crystal & system & observed & method & calculated minimum direct band gap [eV] \\
\hline
double perovskite lanthanum zinc titanate (010) surface & 5.6 Å film & bulk La2ZnTiO6 (P21/c): band gap 3.9 eV (powder, diffuse reflectance) & DFT-HSE06 & 4.622 \\